laitakarite (Bi4Se3) in R-3m by vdW-DF -> volume per atom 34 Å³ per atom [experiment: volume = 30.08 Å³/atom (diffraction)]
Ba3Mo2O9 in #166 by vdW-DF-cx (remark: without LO-TO splitting) -> highest Γ-point phonon frequency 827 1/cm
monoclinic benzene (C6H6) in #14, pressurized to 1 GPa by rVV10 (remark: doubtful) -> direction-averaged hole mass mh (harmonic mean) 2.201 m0
Lu2Pd5B4 in #69 by PET-OMat-S (machine-learned potential) -> lowest optical phonon frequency at Γ (imaginary shown as negative) -64.93 1/cm
LaPtInO6 in #149 by r2SCAN meta-GGA -> formation enthalpy -1.7 eV per atom
RuIrNi2Al4 in #25 by GGA-PBEsol -> mean density of states in a window of roughly ±0.2 eV centred on EF 0.438 states/eV per atom
half-Heusler YNiBi in #216, biaxially strained by -2% in the (001) plane by optB88-vdW -> volume per atom 22 Å³ per atom
Ca2Ni4AgP3 in #115 by GGA-PBEsol -> volume per atom 15 Å³ per atom
ferroelectric lithium tantalate in #161, -1% [1-100] uniaxial strain by GGA-PBEsol -> E_strain 0.774 meV per atom, uniaxial stress (+ tensile, − compressive) -2.077 GPa
Mg2Sc6N in #225 by HSE06 hybrid DFT -> formation enthalpy -0.5 eV per atom
B20 cobalt monosilicide, ε = +2% along [111], all other strain components zero by r2SCAN meta-GGA -> E_strain 5.175 meV per atom, uniaxial stress (+ tensile, − compressive) 7.887 GPa
Ca2Pd4As3Sb in P-4m2, on the lattice of Ba2Pd4As3Sb by WC -> mean density of states in a window of roughly ±0.2 eV centred on EF 0.514 states/eV per atom
MnFe3 in #51, ε = +4.5% along [100], all other strain components zero by HSE06 hybrid DFT -> calculated energy gap 0.0 eV
ordered Sn0.8Ge0.2Te in #79, biaxially strained by +2% in the (001) plane by GLLB-SC -> calculated energy gap 1.0 eV
Ti3CoIr2Si3 in #156 by GGA-PBEsol -> volume per atom 16 Å³ per atom
CuCrO2 in P63/mmc, +1.5% biaxial strain in the (0001) plane, other dimensions held by HSE06 hybrid DFT -> max. atomic spin moment ms 2.906 Bohr magnetons [experiment: unstrained CuCrO2 (R-3m): ordered moment = 2.8 μB (single crystal, for Cr, 5 K, neutron diffraction)]
Gd3ZrO in #115 by PBEsol+U -> magnetization M 0.0 μB/atom
Mn6NiAs2 in #189 by HISS -> calculated energy gap 0.0 eV
NiGeF4 in #31 by DFT-LDA -> max. atomic spin moment ms 1.639 Bohr magnetons
TaW5Mo in #42 by MACE-MPA-0 (machine-learned potential) -> Voigt–Reuss–Hill shear modulus 132.4 GPa, Hill-averaged Young's modulus 351.9 GPa, Poisson's ratio (Voigt–Reuss–Hill average) 0.329, polycrystalline P-wave velocity 5.466 km/s, transverse sound velocity vt of the polycrystalline aggregate 2.757 km/s, θD^el 363.0 K
Nb3MoC4 in #139 by PET-MAD-S 1.6 (machine-learned potential) -> lowest optical phonon frequency at Γ (imaginary shown as negative) -135.8 1/cm
C22H12N2O2S in #2, pressurized to 1 GPa by HSE06+D3(BJ) (remark: doubtful) -> direction-averaged hole mass mh (harmonic mean) 5.512 m0
C22H14N2 in P21/c by MACE-MPA-0+D3(BJ) (machine-learned potential) -> volume per atom 9 Å³ per atom [experiment: volume = 9.59 Å³/atom (293 K, diffraction)]
VFePdNi in P2/m, on the lattice of MnFePdNi by WC -> mean density of states in a window of roughly ±0.2 eV centred on EF 1.010 states/eV per atom, ⟨vF⟩ 2.669 10⁵ m/s, spin polarization around the Fermi energy -11.53 %, max. atomic spin moment ms 2.533 Bohr magnetons
C5H4N2Se2 in #11, +2% biaxial strain parallel to (010), zero out-of-plane strain by rVV10 -> E_strain 1.724 meV per atom, average in-plane stress (tensile positive) 1.080 GPa
FeNi7B4 in #35, under +1.5% shear between [001] and [010] by HSE12 -> calculated energy gap 0.0 eV
beta-indium monoselenide in #194, pressurized to 2 GPa by B1WC -> calculated min. direct gap 1.241 eV [experiment: InSe (P63/mmc): band gap = 1.34 eV (as the energy of the lowest free exciton, at 17 K, by optical absorption, on a single crystal)]
Mg5Zn in #38, biaxially strained by +3% in the (100) plane by HSE06 hybrid DFT -> mean density of states in a window of roughly ±0.2 eV centred on EF 0.327 states/eV per atom, E_strain 9.758 meV per atom, average in-plane stress (tensile positive) 2.270 GPa
W2SSe2Te in #156 by evGW0@r2SCAN -> calculated energy gap 1.2 eV
monoclinic Cu2GeS3 in Cc, -2% biaxial strain in the (100) plane by GGA-PBEsol -> average in-plane stress (tensile positive) -3.480 GPa, direction-averaged hole mass mh (harmonic mean) 0.330 m0
In3Ga3N3PAs2 in #1, pressurized to 3 GPa by r2SCAN meta-GGA -> a 6.200 Å, b 6.347 Å, cell length c 6.351 Å, volumetric mass density 5.954 g/cc, average nearest-neighbor distance ⟨dNN⟩ 2.151 Å, smallest first-neighbour distance of nitrogen 1.939 Å
TiMoReS6 in #8, +3.6% [100] uniaxial strain by optB88-vdW -> mean density of states in a window of roughly ±0.2 eV centred on EF 0.186 states/eV per atom